Benchmark for C3H9Cl3GaSb (Pnma)

Volume
- calculated, r2SCAN+rVV10: 14.03 Å³/atom
- lab: 14.47 Å³/atom (173 K, diffraction)